With PBEsol, we obtain for a 2D slab of WSSe (uniaxial strain εxx = +1%, x ∥ shortest lattice vector) an ionization energy of 5.39 eV.
Calculations on Sc4GaN5 (space group C2/m) with PET-OMAD-S (machine-learned potential) yield a shear modulus (Hill average) of 137.7 GPa, a Young's modulus (Hill average) of 335.2 GPa, a Poisson's ratio (Hill average) of 0.218, a longitudinal speed of sound in a polycrystal of 8.815 km/s, a transverse speed of sound in a polycrystal of 5.296 km/s and an elastic Debye temperature of 788.7 K.
Calculations on hexagonal Nb2TaHfN4 (space group P-6m2) (ordered, space group P-6m2, 40% unlike pairs) with PBEsol yield a density of states within about 0.4 eV of the Fermi level of 0.245 states/eV per atom.
Calculations on WC-type WN with PET-MAD-S 1.6 (machine-learned potential) (remark: without LO-TO splitting) yield a highest zone-center phonon of 444 cm⁻¹.
Calculations on monoclinic ZnMg5O6 (space group C2/m) with HSE06@PBE yield a calculated smallest direct gap of 5.784 eV.
With LAK, we obtain for rutile GeO2 ((001) plane strained biaxially by -1%) an electron effective mass of 0.25 electron masses.
Calculations on trigonal GeSi5 (space group P3m1) (+2% strain along [0001], no Poisson relaxation) with GFN1-xTB (tight binding) yield a hole mass (harmonic mean over directions) of 0.287 m_e, an energy relative to the unstrained cell of 4.173 meV/atom and a uniaxial stress, positive in tension of 2.938 GPa.
Calculations on rock salt CsH (space group Fm-3m) with PBE yield a volume of 33.2 Å³ per atom. As measured, it has a volume of 32.40 Å³/atom (diffraction).
With r2SCAN, we obtain for monoclinic Ru3WO8 (space group P2/m) ((001) plane strained biaxially by +1.5%) an energy relative to the unstrained cell of 3.953 meV/atom and a mean in-plane stress, positive in tension of 4.016 GPa.
With GLLB-SC, we obtain for monoclinic Sn3GeO4 (space group Cm) (at a pressure of 2 GPa) an electron effective mass of 0.31 electron masses.
With r2SCAN, we obtain for hexagonal NbSiC2 (space group P6_3mc) a formation energy of 0.03 eV per atom.
With HSE03, we obtain for trigonal SnGa2CdO6 (space group P-3m1) a calculated smallest direct gap of 0.300 eV.
With PBE, we obtain for orthorhombic Cd2Ta (space group Cmmm) a calculated band gap of 0.00 eV.
With PBE, we obtain for orthorhombic Ti2ScTlS6 (space group Pmm2) (remark: doubtful) an electron effective mass of 1.32 electron masses.
With GW (G₀W₀@PBE), we obtain for monoclinic PtZrS4 (space group P2/m) ((100) plane strained biaxially by +1.5%) a calculated band gap of 1.32 eV.
With PBEsol, we obtain for a 2D slab of Zr2TiS6 (in-plane uniaxial ε = -2.4%, ⊥ shortest lattice translation) an ionization energy of 5.99 eV.
With r2SCAN+rVV10, we obtain for Te-I a lowest optical phonon at the zone centre (negative if imaginary) of 88.10 cm⁻¹.
With PBEsol, we obtain for monoclinic Co3IrRu2Ta2 (space group C2/m) ((001) plane strained biaxially by -0.75%) a volume of 13.0 Å³ per atom.
With rSCAN, we obtain for orthorhombic SnSi2O6 (space group C222) a calculated band gap of 3.87 eV.
Calculations on beta-MgCl2 (space group P-3m1) (+1.5% biaxial strain in the (0001) plane, other dimensions held) with HSE06@PBE yield a calculated smallest direct gap of 6.740 eV. In experiments on unstrained MgCl2 (R-3m), the band gap is 9.2 eV.
With PBE, we obtain for Co5Ge2Si3 (space group P4/mmm) (+1% biaxial strain in the (001) plane) a strain normal to the (001) plane of -1.242 %.
Calculations on hexagonal Ru3LaAs2 (space group P6/mmm) ((0001) plane strained biaxially by +1.6%) with PBEsol yield a volume of 17.4 Å³ per atom.
Calculations on Zr2Ti2Hf3Si5 (space group C2) with PET-OMat-S (machine-learned potential) yield a lowest optical phonon at the zone centre (negative if imaginary) of -59.20 cm⁻¹.
Calculations on trigonal Nb3WS7Se (space group P3m1) (at a pressure of 1.5 GPa) with PBE+D3(BJ) yield a volume of 18.2 Å³ per atom.